PET-OMAD-S (machine-learned potential) gives monoclinic AgCuAl2 (P2/m, #10) ((001)-plane biaxial strain: +2.4%, cell clamped out of plane) a lowest optical phonon at the zone centre (negative if imaginary) of 54.10 cm⁻¹.
PBE predicts that rhombohedral ScInGa2O6 (R3, #146) (+2.4% equibiaxial strain in (0001)) has a lowest optical phonon at the zone centre (negative if imaginary) of 128.0 cm⁻¹, a mean electronic relative permittivity of 4.880, a long-wavelength refractive index (mean over directions) of 2.209 and a birefringence (extraordinary less ordinary index) of -0.102.
PBEsol gives PbZnS2 (R-3m) (remark: without LO-TO splitting) a highest zone-center phonon of 269 cm-1.
PBE predicts that cubic La3GdPt4Bi4 (P-43m, #215) (ε_[001] = +0.75%, uniaxial) has a density of 10.89 g/cm³, a mean distance to the nearest neighbour of 2.982 Å, a shortest distance from Gd to its first shell of neighbours of 2.938 Å, a longest distance from Gd to its first shell of neighbours of 2.938 Å and a mean transverse strain of -0.207 %.
PBEsol gives HfZrO4 (Pc) (+2% biaxial strain in the (100) plane) a computed smallest direct gap of 3.737 eV.
When AuCu3 (Pm-3m) is measured, the Debye temperature is 285 K (calorimetric, low-temperature limit). EAM (force field) predicts that L12 AuCu3 has a longitudinal speed of sound in a polycrystal of 3.351 km/s, a transverse speed of sound in a polycrystal of 1.413 km/s and an elastic Debye temperature of 201.3 K.
PBE+D3(BJ) gives trigonal NbWS2Se2 (P3m1, #156) (-2.4% equibiaxial strain in (0001)) a lattice constant a of 3.207 Å, a lattice constant c of 12.40 Å, a density of 7.502 g/cm³, a mean distance to the nearest neighbour of 2.464 Å, a shortest distance from Se to its first shell of neighbours of 2.531 Å and a longest distance from Se to its first shell of neighbours of 2.568 Å.
rigid-ion Morse (force field) predicts that orthorhombic SrCaZr2O6 (Cmmm, #65) has a volume of 14 Å³/atom.
PBEsol predicts that monoclinic Ag2ZnC4N4S4 (C2/c, #15) (uniaxially strained by +1.5% along [100], zero transverse strain) has a computed band gap of 3.0 eV.
PBE gives YLaSiGeO7 (P1) an electron effective mass of 0.50 m_e.
PBE predicts that trigonal Rb2PtC2 (P-3m1, #164) (in the K2PtC2 lattice) has a lowest optical phonon at the zone centre (negative if imaginary) of 43.96 cm⁻¹.
PBE predicts that HfTi3O8 (Cmmm) (+1% uniaxial strain along [100]) has a computed band gap of 1.9 eV.
PBEsol+U gives rhombohedral MnVO3 (R-3, #148) (P = 6 GPa) a largest spin moment on one atom of 4.308 μB.
As measured, MgNiFe4O8 (alloy, Fd-3m) has a saturation moment per atom of 0.2132 μB (nanostructure, 5 K, SQUID saturation magnetization). BLYP gives rhombohedral MgNiFe4O8 (R3m, #160) (-1.6% equibiaxial strain in (0001)) (remark: not the ground state) a magnetic moment of 1.3 μB/atom.
Experiment gives Ba2CaMoO6 (Fm-3m) at ambient pressure a volume of 14.71 Å³/atom (diffraction). MACE-MPA-0 (machine-learned potential) predicts that double perovskite Ba2CaMoO6 (P = 3 GPa) has a volume of 15 Å³/atom.
PBE+D3(BJ) predicts that trigonal ordered ReS0.5Se1.5 (P-3m1, #164) has a volume of 18 Å³/atom.